Computed values

Crystal & Space group & Functional & Atomic volume [Å³/atom] & experimental value \\
\hline
Ni3Ba2F10 & C2/m, No. 12 & r2SCAN+U & 13.4 & volume = 13.36 Å³/atom (diffraction) \\
Cs3Y2Br9 & R-3c & r2SCAN+rVV10 & 36.0 & volume = 37.16 Å³/atom (diffraction) \\
CdAg2SiTeSe3 & Cm, No. 8 & r2SCAN+rVV10 & 26.5 & - \\
CsK2ScP2O8 & P-3m1, No. 164 & r²SCAN & 14.8 & volume = 14.72 Å³/atom (293 K, diffraction) \\
Sn2Ag3Ge3P6 & I-43m, No. 217 & r²SCAN & 20.9 & volume = 20.26 Å³/atom (diffraction) \\
Ir2NiF9 & P321, No. 150 & r2SCAN+U & 12.8 & - \\
defect chalcopyrite HgGa2Se4 & I-4 & r2SCAN+rVV10 & 25.5 & - \\
Cu2HgSiSe2S2 & Fmm2 & r²SCAN & 20.8 & - \\
Cu2Ca3O4Cl2 & I4/mmm, No. 139 & r²SCAN & 14.4 & - \\
CuLi3O3 & P42/mnm, No. 136 & r²SCAN & 9.5 & - \\
Sc5Sb4S & I4/mmm, No. 139 & r²SCAN & 24.0 & - \\
TiCuF6 & P-1, No. 2 & r²SCAN & 12.6 & - \\
Sr2MgRhO6 & I4/m & r²SCAN & 12.1 & - \\
HfO5S & Pnma, No. 62 & r²SCAN & 15.8 & - \\
AlMnSr2O5 & Ima2, No. 46 & r2SCAN+U & 13.1 & - \\
cuprite Cu2O & - & r²SCAN & 12.8 & volume = 12.97 Å³/atom (diffraction) \\
Ba2Ru3O10 & C2/m & r²SCAN & 14.2 & - \\
TiMoTe3F & P3m1 & r2SCAN+rVV10 & 22.5 & - \\
FeMg2Na2H8 & Pbam, No. 55 & r²SCAN & 9.7 & - \\
ordered Ba0.75Sr0.25O & Cmmm, No. 65 & r²SCAN & 20.3 & - \\
hexagonal BiPO4 & P3121 & r²SCAN & 15.3 & volume = 15.08 Å³/atom (diffraction) \\
AgAlS2O8 & C2/m, No. 12 & r²SCAN & 12.1 & - \\
KAuN4O12 & P21/c, No. 14 & r²SCAN & 14.5 & volume = 14.33 Å³/atom (diffraction) \\
alpha-Na2B12H12 & - & r²SCAN & 9.8 & volume = 10.06 Å³/atom (293 K, diffraction) \\